barium zirconate (I4/mcm, no. 140) was studied in CHGNet 0.3.0 (machine-learned potential) (remark: doubtful), where its shear modulus (Hill average) equals 70.84 GPa, its Young's modulus (Hill average) equals 184.0 GPa, its elastic constant C11 equals 244.1 GPa, its elastic constant C12 equals 135.3 GPa, its elastic constant C13 equals 82.65 GPa and its elastic constant C33 equals 282.1 GPa. As measured, BaZrO3 (Pm-3m) has a shear modulus of 103 GPa and a Young's modulus of 240.5 GPa (polycrystal, 96% dense, 298 K).
Within SevenNet-l3i5 (machine-learned potential), NbV₄Mn₅ (P4/mmm, no. 123) is found to have a shear modulus (Hill average) of 47.57 GPa, a Young's modulus (Hill average) of 133.8 GPa, an elastic constant C11 of 312.4 GPa, an elastic constant C12 of 201.5 GPa, an elastic constant C13 of 208.4 GPa and an elastic constant C33 of 294.5 GPa.
ordered Cs₂Te₀.₅S₀.₅Se₂ (Cm, no. 8) was studied in MACE-MPA-0 (machine-learned potential), where its shear modulus (Hill average) equals 5.82 GPa, its Young's modulus (Hill average) equals 14.98 GPa, its highest zone-centre vibration of the computed cell equals 334.0 cm⁻¹, its Poisson's ratio (Hill average) equals 0.287, its longitudinal speed of sound in a polycrystal equals 2.210 km/s and its transverse speed of sound in a polycrystal equals 1.208 km/s.
Li₂PbGeS₃Se (Cm, no. 8) was studied in SevenNet-0 (machine-learned potential), where its shear modulus (Hill average) equals 10.43 GPa, its Young's modulus (Hill average) equals 26.79 GPa, its Poisson's ratio (Hill average) equals 0.284, its longitudinal speed of sound in a polycrystal equals 2.826 km/s, its transverse speed of sound in a polycrystal equals 1.553 km/s and its elastic Debye temperature equals 182.6 K.
Within MACE-MPA-0 (machine-learned potential), Mg₂LaZn₂Sn₂ (R3̄m, no. 166) is found to have a shear modulus (Hill average) of 10.71 GPa, a Young's modulus (Hill average) of 30.03 GPa, an elastic constant C11 of 72.93 GPa, an elastic constant C12 of 40.85 GPa, an elastic constant C13 of 35.98 GPa and an elastic constant C33 of 93.10 GPa.
Within PET-OMat-S (machine-learned potential), In₁₀AlGaP₁₂ (Cm, no. 8) is found to have a shear modulus (Hill average) of 33.12 GPa, a Young's modulus (Hill average) of 84.20 GPa, a highest zone-centre vibration of the computed cell of 395.1 cm⁻¹, an energy of mixing from In5AlP6 and In5GaP6 in the Pm structure of 0.096 meV/atom, a Poisson's ratio (Hill average) of 0.271 and a Vickers hardness (empirical estimate) of 5.001 GPa.
Within PET-OMat-S (machine-learned potential), ordered Ba₀.₅Ca₀.₅Mg₂Au₃ (I4/mmm, no. 139) is found to have a shear modulus (Hill average) of 10.07 GPa, a Young's modulus (Hill average) of 28.58 GPa, a highest zone-centre vibration of the computed cell of 227.3 cm⁻¹, an energy of mixing from CaMg2Au3 and BaMg2Au3 in the P4/mmm structure of 23.20 meV/atom and a Poisson's ratio (Hill average) of 0.419.
FeNi₄Pt₄ (I4/mmm, no. 139) was studied in PET-OMat-S (machine-learned potential), where its shear modulus (Hill average) equals 89.29 GPa, its Young's modulus (Hill average) equals 232.8 GPa, its elastic constant C11 equals 332.5 GPa, its elastic constant C12 equals 107.5 GPa, its elastic constant C13 equals 155.1 GPa and its elastic constant C33 equals 275.0 GPa.
Pd₆SnSb₂ (P6̄2m, no. 189) was studied in PET-OMat-S (machine-learned potential), where its shear modulus (Hill average) equals 35.77 GPa, its Young's modulus (Hill average) equals 98.20 GPa, its elastic constant C11 equals 202.6 GPa, its elastic constant C12 equals 127.3 GPa, its elastic constant C13 equals 108.1 GPa and its elastic constant C33 equals 126.1 GPa.
ordered AlAs₀.₇₅Sb₀.₂₅ (Cm, no. 8) was studied in PET-OMAD-S+D3(BJ) (machine-learned potential), where its shear modulus (Hill average) equals 32.79 GPa, its Young's modulus (Hill average) equals 84.62 GPa, its Poisson's ratio (Hill average) equals 0.290 and its Vickers hardness (empirical estimate) equals 4.952 GPa.
Within PBEsol, ordered Hf₀.₅Ti₀.₅S₂ (P2₁, no. 4) is found to have a shear modulus (Hill average) of 41.48 GPa, a Young's modulus (Hill average) of 104.7 GPa, a Poisson's ratio (Hill average) of 0.262, a longitudinal speed of sound in a polycrystal of 4.892 km/s and a transverse speed of sound in a polycrystal of 2.776 km/s.
Within MACE-MPA-0 (machine-learned potential), Sc₇Ga₅Ge₆O₃₀ (P1, no. 1) is found to have a shear modulus (Hill average) of 57.28 GPa, a Young's modulus (Hill average) of 150.8 GPa, a highest zone-centre vibration of the computed cell of 806.2 cm⁻¹, an energy of mixing from Sc2GeO5 and Ga2GeO5 in the C2/c structure of 22.94 meV/atom, a Poisson's ratio (Hill average) of 0.316 and a longitudinal speed of sound in a polycrystal of 6.965 km/s.